| Crystal | Symmetry | Case | Functional | Remark | Result | experiment |
|---|---|---|---|---|---|---|
| open-framework Si (Si24) | Cmcm | Nb substituting for Si (site 2 of 3), 1 in 36 | HSE06 | - | calculated widest gap in the density of states around E$_F$ 0.717 eV; calculated energy of the lowest unoccupied state relative to the highest occupied state 0.717 eV; cell spin magnetic moment 1 μ_B; largest local magnetic moment (spin contribution) 0.664 μ_B | undoped Si (Si24, Cmcm): band gap = 1.35 eV (quasi-direct) |
| MgCu$_2$SiS$_2$Se$_2$ | Fmm2 | substitutional In on the Si site, on 1 of 4 sublattice sites | LDA | - | calculated widest gap in the density of states around E$_F$ 0.848 eV; calculated energy of the lowest unoccupied state relative to the highest occupied state 0.000 eV | - |
| WMoSSe3 | R3m | - | LDA | - | calculated widest gap in the density of states around E$_F$ 0.627 eV; calculated energy of the lowest unoccupied state relative to the highest occupied state 0.627 eV | - |
| Zr$_3$GeO$_8$ | I$\bar{4}$2m | - | vdW-DF2 | - | calculated widest gap in the density of states around E$_F$ 4.043 eV; calculated energy of the lowest unoccupied state relative to the highest occupied state 4.043 eV | - |
| SbSBr | Pnma | - | r2SCAN+D3(BJ)-ATM | - | calculated widest gap in the density of states around E$_F$ 1.999 eV; calculated energy of the lowest unoccupied state relative to the highest occupied state 1.999 eV | optical gap = 2.2 eV (approximate, light absorption) |
| Cd$_2$ZnS$_2$Te | Cm | neutral Te monovacancy, supercell of 36 atoms | r2SCAN0 | - | calculated widest gap in the density of states around E$_F$ 2.808 eV; calculated energy of the lowest unoccupied state relative to the highest occupied state 2.808 eV | - |
| HfTiGe2O8 | P2 | Si substituting for Ge (site 1 of 2), 1 in 8 | HSE06 | - | calculated widest gap in the density of states around E$_F$ 4.354 eV; calculated energy of the lowest unoccupied state relative to the highest occupied state 4.354 eV | - |
| CdZn3Se4 | Pmm2 | neutral Se vacancy (next to 1 Cd and 3 Zn), 32-atom cell | DD-RSH-CAM | - | calculated widest gap in the density of states around E$_F$ 2.544 eV; calculated energy of the lowest unoccupied state relative to the highest occupied state 2.544 eV | CdZn3Se4 (alloy, F-43m): band gap = 2.46 eV (film, 15 K, photoluminescence) |
| orthorhombic SiS2 | Ibam | Te substituting for Si, 1 in 16 | M06-SX | - | calculated widest gap in the density of states around E$_F$ 3.635 eV; calculated energy of the lowest unoccupied state relative to the highest occupied state 3.635 eV | - |
| InNH$_5$OF$_4$ | P$\bar{1}$ | neutral F monovacancy (site 4 of 4), supercell of 24 atoms | evGW0@r2SCAN | - | calculated widest gap in the density of states around E$_F$ 3.905 eV; calculated energy of the lowest unoccupied state relative to the highest occupied state 3.066 eV | - |
| magnesium lead tin sulfide MgPb$_2$Sn$_2$S$_5$ | R3m | substitutional Se on the S site (site 3 of 5), on 1 of 15 sublattice sites | GW (G0W0@r2SCAN) | - | calculated widest gap in the density of states around E$_F$ 0.246 eV; calculated energy of the lowest unoccupied state relative to the highest occupied state 0.246 eV | - |
| LaLuCu$_2$O$_2$Se$_2$ | P4mm | neutral Cu-on-Lu antisite defect, supercell of 32 atoms | PBEsol | doubtful: the moment doesn't fit the electron count, so bands are partly filled on this k-mesh | calculated widest gap in the density of states around E$_F$ 1.188 eV; calculated energy of the lowest unoccupied state relative to the highest occupied state 0.000 eV | - |
| calcium ruthenium oxide CaRu$_2$O$_6$ | P$\bar{3}$1m | neutral Ca-on-Ru antisite defect, supercell of 27 atoms | HSE06 | doubtful: the cells may be in different spin or electronic states, so their differences needn't come from the stated change | calculated widest gap in the density of states around E$_F$ 1.052 eV; calculated energy of the lowest unoccupied state relative to the highest occupied state 1.052 eV | - |
| AuPO4 | C2/c | Se substituting for O (site 2 of 2), 12.5% Se | HSE06 | doubtful | calculated widest gap in the density of states around E$_F$ 2.453 eV | - |
| magnesium molybdenum nitride Mg$_3$MoN$_4$ | C2/m | neutral Mg monovacancy (site 2 of 2), supercell of 48 atoms | r2SCAN | doubtful: the moment doesn't fit the electron count, so bands are partly filled on this k-mesh | calculated widest gap in the density of states around E$_F$ 1.899 eV; calculated energy of the lowest unoccupied state relative to the highest occupied state 0.000 eV | - |
| delta-TaNO | - | neutral N monovacancy, supercell of 30 atoms | PBEsol | - | calculated widest gap in the density of states around E$_F$ 1.221 eV; calculated energy of the lowest unoccupied state relative to the highest occupied state 0.000 eV | undoped TaNO (P21/c): band gap = 2.5 eV |
| galena (PbS) | Fm$\bar{3}$m | substitutional Ta on the Pb site, on 1 of 16 sublattice sites | PBEsol+SOC | - | calculated widest gap in the density of states around E$_F$ 0.551 eV; calculated energy of the lowest unoccupied state relative to the highest occupied state 0.000 eV | undoped PbS (Fm-3m): band gap = 0.41 eV (bulk) |
| CuAu-ordered CuInS2 | P-4m2 | Te substituting for In, 1 in 8 | EV93 | - | calculated widest gap in the density of states around E$_F$ 0.361 eV; calculated energy of the lowest unoccupied state relative to the highest occupied state 0.140 eV | undoped CuInS2 (chalcopyrite, I-42d): band gap = 1.53 eV |
| indium gallium aluminum arsenide In$_2$GaAlAs$_4$ | Pm | substitutional P on the As site (next to 1 Ga and 3 In), on 1 of 16 sublattice sites | MGGAC | - | calculated widest gap in the density of states around E$_F$ 1.497 eV; calculated energy of the lowest unoccupied state relative to the highest occupied state 1.497 eV | - |
| rutile GeO2 | P42/mnm | Pb substituting for Ge, 6.25% Pb | HSE06 | - | calculated widest gap in the density of states around E$_F$ 3.390 eV; calculated energy of the lowest unoccupied state relative to the highest occupied state 3.390 eV | undoped GeO2 (rutile, P42/mnm): band gap = 4.68 eV |
| Sn$_2$Si$_3$C$_2$Ge$_3$ | C2 | neutral Ge-on-C antisite defect, supercell of 30 atoms | HSE06 | - | calculated widest gap in the density of states around E$_F$ 0.529 eV; calculated energy of the lowest unoccupied state relative to the highest occupied state 0.529 eV | - |
| cadmium mercury zinc selenide Cd$_2$HgZn$_2$Se$_5$ | R3m | - | HSE06 | - | calculated widest gap in the density of states around E$_F$ 1.067 eV; calculated energy of the lowest unoccupied state relative to the highest occupied state 1.067 eV | - |
| cadmium indium oxide CdIn$_2$O$_4$ | I4$_1$/amd | substitutional Se on the In site, on 1 of 8 sublattice sites | r2SCAN | - | calculated widest gap in the density of states around E$_F$ 1.217 eV; calculated energy of the lowest unoccupied state relative to the highest occupied state 0.000 eV | - |
| barium aluminum oxide BaAl$_2$O$_4$ | P6$_3$22 | - | r2SCAN+rVV10 | - | calculated widest gap in the density of states around E$_F$ 4.398 eV; calculated energy of the lowest unoccupied state relative to the highest occupied state 4.398 eV | BaAl2O4 (P63): optical gap = 6.5 eV (roughly, at 10 K, by ultraviolet excitation spectroscopy, on a powder) |
| Hf3Zr2S6Se4 | P3m1 | La substituting for Zr (next to 6 S), 1 in 6 | r2SCAN+D3(BJ) | - | calculated widest gap in the density of states around E$_F$ 0.697 eV; calculated energy of the lowest unoccupied state relative to the highest occupied state 0.000 eV | - |
| gallium aluminum nitride GaAl$_2$N$_3$ | I$\bar{4}$m2 | neutral N monovacancy (next to 4 Al), supercell of 54 atoms | HLE16 | - | calculated widest gap in the density of states around E$_F$ 2.251 eV; calculated energy of the lowest unoccupied state relative to the highest occupied state 0.000 eV | GaAl2N3 (alloy, P63mc): band gap = 4.87 eV (film, optical transmittance and reflectance) |
| calcium ruthenium oxide CaRuO$_4$ | I4$_1$/amd | neutral Ca interstitial, supercell of 48 atoms | r2SCAN+rVV10 | doubtful | calculated widest gap in the density of states around E$_F$ 0.407 eV | - |
| Rb5Co2O4 | P-1 | Ir substituting for Co (3-fold site), 1 in 8 | r2SCAN0 | doubtful | calculated widest gap in the density of states around E$_F$ 3.245 eV | - |
| copper mercury fluoride CuHgF$_5$ | P$\bar{1}$ | substitutional Al on the Hg site, on 1 of 4 sublattice sites | MN15 | doubtful | calculated widest gap in the density of states around E$_F$ 2.109 eV; calculated energy of the lowest unoccupied state relative to the highest occupied state 2.109 eV | - |
| dittmarite-type KH$_2$CoPO$_5$ | - | substitutional As on the P site, on 1 of 4 sublattice sites | HSE06 | - | calculated widest gap in the density of states around E$_F$ 4.549 eV; calculated energy of the lowest unoccupied state relative to the highest occupied state 4.549 eV; cell spin magnetic moment 12 μ_B; largest local magnetic moment (spin contribution) 2.716 μ_B | - |
| gallium aluminum antimonide GaAl$_5$Sb$_6$ | R3 | substitutional Cd on the Ga site, on 1 of 4 sublattice sites | HSE06 | - | calculated widest gap in the density of states around E$_F$ 1.298 eV; calculated energy of the lowest unoccupied state relative to the highest occupied state 0.000 eV | - |
| SiO$_2$ | P1 | - | HISS | - | calculated widest gap in the density of states around E$_F$ 8.550 eV; calculated energy of the lowest unoccupied state relative to the highest occupied state 8.550 eV | SiO2 (α-quartz, P3121): band gap = 8.9 eV |